HfTi₅N₆ (P1̄, no. 2), under biaxial strain of +2.4% in the (100) plane | MACE-MPA-0 (machine-learned potential) | V/N 10 Å³/atom
Ti3TlC (Pm-3m) | MACE-MPA-0 (machine-learned potential) | V/N 15 Å³/atom
GeSi₅N₈ (Pm, no. 6), under biaxial strain of -1.6% in the (010) plane | SevenNet-0+D3(BJ) (machine-learned potential) | V/N 11 Å³/atom
AgTlI₂ (I4/mcm, no. 140), under biaxial strain of +1% in the (001) plane | SevenNet-0 (machine-learned potential) | V/N 36 Å³/atom [expt.: unstrained AgTlI2 (I4/mcm): volume = 33.30 Å³/atom (diffraction)]
GaAlN2 (P3m1) | PET-MAD-S 1.6 (machine-learned potential) | V/N 11 Å³/atom
zinc metasilicate (Imm2, no. 44), under biaxial strain of -1% in the (010) plane | PET-OMat-S (machine-learned potential) | V/N 9 Å³/atom [expt.: unstrained ZnSiO3 (C2/c): volume = 11.05 Å³/atom (diffraction)]
Ag2PbAsI (P3m1), -1.5% biaxial strain in the (0001) plane | MACE-MPA-0 (machine-learned potential) | V/N 29 Å³/atom
CuAsCl₄ (C2/m, no. 12) | PET-OMAD-S+D3(BJ) (machine-learned potential) | V/N 21 Å³/atom
Sr₂ZrTiO₆ (I4/m, no. 87), under biaxial strain of -0.75% in the (001) plane | MACE-MPA-0 (machine-learned potential) | V/N 13 Å³/atom
rock-salt cadmium sulfide | PBE | V/N 21 Å³/atom [expt.: CdS (F-43m): volume = 24.81 Å³/atom (diffraction)]
Y₄PO₄Cl (C2/m, no. 12) | PBE | V/N 18 Å³/atom
Pb2ZrHfO6 (Pmm2), -2% biaxial strain in the (001) plane | MACE-MPA-0 (machine-learned potential) | V/N 15 Å³/atom
rock-salt rubidium bromide (Fm3̄m, no. 225), under biaxial strain of +1% in the (001) plane | PBEsol | V/N 41 Å³/atom [expt.: unstrained RbBr (Fm-3m): volume = 40.65 Å³/atom (diffraction)]
WMoS2Te2 (P-6m2), -1.5% uniaxial strain along [1-100] | rVV10 | V/N 22 Å³/atom
IrCo₂ (P3̄m1, no. 164), under biaxial strain of -0.8% in the (0001) plane | PBEsol | V/N 12 Å³/atom
zirconium silicate (Pmc2₁, no. 26) | PBEsol | V/N 17 Å³/atom [expt.: ZrSiO4 (I41/amd): volume = 10.93 Å³/atom (diffraction)]
Zr₃Co₈Al (R3m, no. 160), -3.6% uniaxial strain parallel to [0001] | PBE | V/N 13 Å³/atom
NaCl-type lithium bromide | optB88-vdW | V/N 21 Å³/atom [expt.: volume = 20.81 Å³/atom (diffraction)]
In₅GaN₆ (Cm, no. 8) | GFN1-xTB (tight binding) | V/N 17 Å³/atom
CuBe₂As₂ (P3̄m1, no. 164) | LDA | V/N 14 Å³/atom
indium monoselenide (P6₃/mmc, no. 194) | PBE+D3(BJ) | V/N 25 Å³/atom
Na3Sb (Pmm2), at 4 GPa | LAK | V/N 24 Å³/atom [expt.: Na3Sb (P63/mmc) at ambient pressure: volume = 29.48 Å³/atom (diffraction)]
PbLa₂Cu₂O₆ (I4/mmm, no. 139) | SevenNet-0 (machine-learned potential) | V/N 14 Å³/atom
Ge3N4 (P31c), -0.8% biaxial strain in the (0001) plane | PBE | V/N 13 Å³/atom
LaY₃Ni₂Si₆ (P6/mmm, no. 191) | PBE | V/N 19 Å³/atom
GaAl₄P₅ (I4̄m2, no. 119), under biaxial strain of +0.5% in the (001) plane | GFN1-xTB (tight binding) | V/N 22 Å³/atom
Mg₂Zn₄SSe₅ (P3m1, no. 156), under biaxial strain of +0.8% in the (0001) plane | PW91 | V/N 24 Å³/atom
SnGeSe2 (R-3m) | CHGNet 0.3.0 (machine-learned potential) | V/N 25 Å³/atom
Ni₄GeSi₃ (R3, no. 146), under biaxial strain of +2.4% in the (0001) plane | r2SCAN | V/N 12 Å³/atom
YSc₂InN₄ (I4̄m2, no. 119), under biaxial strain of +1.5% in the (001) plane | optB88-vdW | V/N 13 Å³/atom
Al₂PAs (R3m, no. 160), under biaxial strain of +1% in the (0001) plane | GFN1-xTB (tight binding) | V/N 22 Å³/atom
Laves phase KBi₂, under biaxial strain of +1.2% in the (001) plane | PET-MAD-S 1.6 (machine-learned potential) | V/N 36 Å³/atom